1. Y₃AlN (Pm-3m), germanium replacing aluminum (GeAl), 1 in 7: MACE-MPA-0 (machine-learned potential) ΔE_sub -0.36 eV
2. IrSn (P-3m1), Ta substituting for Sn, 1 in 18: MS-B86bl (remark: doubtful: it includes the strain energy of another functional's geometry) ΔE_sub 0.04 eV
3. Ba₂GaSn₆ (Fm-3m): DFT (r2SCAN) a-axis lattice constant 10.40 Å
4. NaCuZrTe₃ (Pnma), (001) face, 16.3 Å film: DFT (PBEsol) surface formation energy 0.33 J m-2
5. Ag₂HgSnS₂Se₂ (P1): optPBE-vdW (remark: doubtful: the gap is so narrow that the bands may be crossed or inverted) computed band gap Eg 0.03 eV
6. Zr₂Fe₃Si (P6₃/mmc), (10-10) face, 8.5 Å film: r2SCAN+rVV10 total magnetic moment per atom 0.94 Bohr magnetons per atom
7. vanadium tetraphosphide (C2/c): PET-OMAD-S (machine-learned potential) V/N 15.3 Å^3/atom
8. Au4ZnGe (Fddd): PET-OMat-S (machine-learned potential) (remark: doubtful: it relaxed to a cell whose proportions differ from the given one's by over 8%) lowest zone-centre optic mode frequency (negative when imaginary) 26.92 1/cm
9. Pd4CuIn3 (P4/mmm): OFR2 density of states N(E) averaged over approximately EF ± 0.4 eV 0.348 states/eV per atom
10. wurtzite mercury telluride: PET-OMAD-S (machine-learned potential) V/N 34.6 Å^3/atom [lab value: HgTe (F-43m): volume = 34.01 Å³/atom (diffraction)]
11. ordered In₀.₁₂₅Ga₀.₈₇₅Te₀.₂₅Se₀.₇₅ (P1), antimony replacing tellurium (SbTe) (next to 1 Ga and 2 In), 1 in 4: HSE06+D3(BJ) computed largest energy gap near the Fermi level 0.465 eV, computed HOMO-LUMO energy gap ΔEHL 0.000 eV
12. Fe₄Pt (I4/m): DFT (PBEsol) density of states N(E) averaged over approximately EF ± 0.4 eV 0.836 states/eV per atom, spin polarization near the Fermi level -22.56 %, maximum atom-resolved spin moment 2.663 μB